First-principles data

| Formula | Space group | Case | Theory | Remark | Result | expt. |
|---|---|---|---|---|---|---|
| ScAuAg | P4/mmm | (110) surface plane, 9.9 Å thick film | hybrid DFT (HSE06) | - | calculated energy gap 0.00 eV | - |
| Ta3Si2 | P4/mbm | neutral Ta on the Si site, calculated in a cell of 30 atoms | DFT (r2SCAN) | - | average displacement of first-nearest-neighbor atoms away from the defect site 0.078 Å; largest displacement magnitude among host-lattice atoms 0.151 Å | - |
| MgLa2HfO6 | R-3 | (11-20) surface plane, 11.4 Å thick film | BEEF-vdW | - | CBM depth below vacuum 2.49 eV | - |
| PbCdSnS3 | P3m1 | neutral Cd on the Pb site, 24-site supercell, all Δμ = 0 relative to the elemental phases | PET-OMat-S (machine-learned potential) | - | defect formation energy 0.25 eV | - |
| BaPdRhCd | Pmn2_1 | - | v2-sregTM | - | calculated energy gap 0.00 eV | - |
| Pb3Zr2TiO9 | Amm2 | - | HISS | - | calculated maximum gap around the Fermi energy 4.298 eV; calculated HOMO-LUMO energy gap ΔE_HL 4.298 eV | - |
| RhPtNiAl3 | P4mm | - | DFT (LDA) | - | D(E) averaged from about 0.4 eV below to about 0.4 eV above E_F 0.385 states/eV per atom | - |
| FeCo6Ge | P-6m2 | - | DFT (r2SCAN) | - | cell parameter a 5.008 Å; c-axis lattice parameter 4.102 Å | - |
| IrPt7 | Fm-3m | neutral Pt on the Ir site, calculated in a cell of 32 atoms | HISS | - | D(E) averaged from about 0.4 eV below to about 0.4 eV above E_F 1.099 states/eV per atom | - |
| TaW3Se8 | Imm2 | - | DFT (r2SCAN) | - | D(E) averaged from about 0.4 eV below to about 0.4 eV above E_F 0.267 states/eV per atom | - |
| Sc4Ir2Pt | R-3m | neutral Ir monovacancy, 28-site supercell, all Δμ = 0 relative to the elemental phases | hybrid DFT (HSE06) | doubtful: it includes the strain energy of another functional's geometry | defect formation energy 3.00 eV | - |
| Cd5ZnS2Se4 | P31m | - | MACE-MPA-0 (machine-learned potential) | without LO-TO splitting | highest phonon wavenumber at q = 0 (without LO–TO splitting) 252 1/cm | - |
| CsMg3CdAs3 | Pmm2 | - | MS-B86bl | - | calculated maximum gap around the Fermi energy 1.302 eV; calculated HOMO-LUMO energy gap ΔE_HL 1.302 eV | - |
| Nb2Se3 | P3m1 | sheet, 1 layer | DFT (r2SCAN) | doubtful: it includes the strain energy of another functional's geometry | E_f -0.92 eV/atom | - |
| Sn4Ge4BSi15 | Cm | - | DFT (r2SCAN) | - | cell parameter a 13.60 Å; b-axis lattice constant 7.841 Å; c-axis lattice parameter 11.97 Å | - |
| alpha-cristobalite GeO2 | P4_12_12 | - | r2SCANh | - | calculated maximum gap around the Fermi energy 4.968 eV; calculated HOMO-LUMO energy gap ΔE_HL 4.968 eV | GeO2 (rutile, P42/mnm): band gap 4.68 eV (10 K, optical absorption) |